| crystal | space group | system | functional | cell volume per atom [A^3/atom] | lab value |
|---|---|---|---|---|---|
| CaH$_{4}$Pd | Immm | - | TPSS | 11 | - |
| GaLi$_{2}$ | Cmcm | +1% uniaxial strain along [010] | DFT (LDA) | 14 | unstrained GaLi2 (Cmcm): volume = 15.83 Å³/atom (diffraction) |
| Ir$_{2}$LaZr$_{2}$ | I4/mmm | at 1 GPa | DFT-r2SCAN | 23 | - |
| VPd2Au | Fmmm | - | DFT-r2SCAN | 15 | - |
| Ag$_{3}$SbTe$_{3}$ | R3c | - | PET-OMAD-S (machine-learned potential) | 27 | - |
| GaSe$_{3}$Y | P3m1 | - | DFT (LDA) | 25 | - |
| ordered Mg$_{0.2}$Zn$_{0.8}$S | R3m | - | r²SCAN+rVV10 | 20 | - |
| hexagonal close-packed lead | - | - | PBEsol+D3 | 29 | volume = 29.31 Å³/atom (diffraction) |
| AsO$_{2}$Sc$_{2}$ | I4/mmm | - | DFT-r2SCAN | 15 | - |
| PRbZn | P6$_{3}$/mmc | - | DFT-PBEsol | 25 | - |
| RaSr2S3 | P-3m1 | - | DFT-r2SCAN | 30 | - |
| BrHHg | P1 | - | DFT-r2SCAN | 28 | - |
| In2Bi2Te5 | P-3m1 | - | r²SCAN+D3(BJ) | 32 | - |
| LiRbS | P$\bar{6}$m2 | - | PET-OMat-S+D3(BJ) (machine-learned potential) | 24 | LiRbS (P4/nmm): volume = 23.67 Å³/atom (diffraction) |
| Cd$_{2}$FN | I4$_{1}$/amd | - | MS0 | 15 | - |
| BaSiF6 | R-3m | - | DFT-PBEsol | 13 | volume = 13.08 Å³/atom (diffraction) |